Calculated properties

- ilmenite-type SnZnO3: r2SCAN theoretical energy band gap 2.20 eV; vs experiment: band gap 3.7 eV (powder, optical absorption)
- Re3Se4Cl (space group P-1), start: r²SCAN: GW (G0W0 from r2SCAN) theoretical energy band gap 1.92 eV; vs experiment: band gap 1.58 eV (scanning tunnelling spectroscopy)
- Sc2GeF8 (space group Pm): r2SCAN+rVV10 theoretical energy band gap 3.82 eV
- monticellite (CaMgSiO4) (space group Pnma): HSE06 theoretical energy band gap 6.52 eV